Simulation summary

PtLi7 in Fm-3m, +1% biaxial strain in the (001) plane; r2SCAN meta-GGA; V/N: 15.6 Å3/atom
orthorhombic Sc6Ru3Pd2 in Immm, no. 71; SOGGA; V/N: 17.5 Å3/atom
BaAgCrTe3 in P21/m, spins alternating (010) planes; r2SCAN meta-GGA; V/N: 29.5 Å3/atom
trigonal GaAl4BP6 in P3m1, no. 156; GFN1-xTB (tight binding); V/N: 20.1 Å3/atom
tetragonal La3Mg4Tb in P4/mmm, no. 123; SevenNet-l3i5 (machine-learned potential); V/N: 30.3 Å3/atom
monoclinic La3Ru2Zn4 in C2/m, no. 12; HSE06 hybrid DFT; V/N: 22.3 Å3/atom
Li3TaNb2Co3Al3 in Imm2, Imm2 order with 100% unlike pairs; r2SCAN meta-GGA; V/N: 12.9 Å3/atom
tetragonal LaVO4, under uniaxial strain of -1% in the [100] direction; SOGGA; V/N: 14.7 Å3/atom; vs experiment: unstrained LaVO4 (P21/c): volume = 13.90 Å³/atom (293 K, diffraction)
tetragonal Cu2ScAlSe4 in I-42m, no. 121; r2SCAN meta-GGA; V/N: 22.9 Å3/atom
rhombohedral Fe2AsCl in R3m, no. 160; DFT (PBEsol); V/N: 14.9 Å3/atom
Cu2S3 in R-3m; r2SCAN+D3(BJ); V/N: 14.7 Å3/atom
rhombohedral Al6C3N2 in R-3m, no. 166; r2SCAN meta-GGA; V/N: 11.2 Å3/atom; vs experiment: volume = 11.08 Å³/atom (diffraction)
monoclinic Ni3Sb4 in C2/m, no. 12; DFT (PBEsol); V/N: 18.2 Å3/atom
orthorhombic Sr3C in Cmme, no. 67, under 1 GPa; r2SCAN meta-GGA; V/N: 34.5 Å3/atom
monoclinic TiPt2Se4Te2 in Cm, no. 8; rev-vdW-DF2; V/N: 23.0 Å3/atom
tetragonal La4Si2O in I4/mmm, no. 139; r2SCAN meta-GGA; V/N: 26.9 Å3/atom
VRuCoAl in P4mm; DFT (PBEsol); V/N: 12.4 Å3/atom
Mg3Au4Al in I4/mmm; DFT-LDA; V/N: 16.4 Å3/atom
Mo2FeB2 in P4/mbm, +0.8% biaxial strain in the (110) plane; DFT (PBEsol); V/N: 10.3 Å3/atom; vs experiment: unstrained Mo2FeB2 (P4/mbm): volume = 10.60 Å³/atom (diffraction)
tetragonal Rh3IrAl4 in P4/mmm, no. 123, under 2.5 GPa; LAK; V/N: 13.4 Å3/atom
tetragonal SrO2 in I4/mmm, no. 139, under 3 GPa; DFT-LDA; V/N: 12.7 Å3/atom; vs experiment: SrO2 (I4/mmm) at ambient pressure: volume = 13.76 Å³/atom (diffraction)
γ-MoC; PET-OMAD-S (machine-learned potential); V/N: 10.2 Å3/atom
monoclinic LiLa2RuO6 in C2/m, no. 12; SevenNet-l3i5 (machine-learned potential); V/N: 12.6 Å3/atom; vs experiment: LiLa2RuO6 (P21/c): volume = 12.20 Å³/atom (diffraction)
monoclinic ScZr5 in Cm, no. 8, under 2 GPa; r2SCAN meta-GGA; V/N: 23.0 Å3/atom
tetragonal Ti2Ag5 in I4/mmm, no. 139; DFT (PBEsol); V/N: 16.6 Å3/atom
tetragonal HfNbO4 in I-4m2, no. 119; SevenNet-l3i5 (machine-learned potential); V/N: 14.0 Å3/atom
CaAu5Si2 in Immm, -1% uniaxial strain along [010]; r2SCAN meta-GGA; V/N: 19.0 Å3/atom
rhombohedral Sn3Zn2Te5 in R-3m, no. 166; PET-OMat-S (machine-learned potential); V/N: 29.1 Å3/atom
Ti4V5 in I4/mmm; PET-OMat-S (machine-learned potential); V/N: 15.1 Å3/atom
tetragonal VRh2 in I4/mmm, no. 139; MACE-MPA-0 (machine-learned potential); V/N: 13.9 Å3/atom
orthorhombic Ni2PtAl5 in Imm2, no. 44; r2SCAN meta-GGA; V/N: 13.4 Å3/atom
rhombohedral TiMoSnS6 in R3, no. 146; rev-vdW-DF2; V/N: 20.5 Å3/atom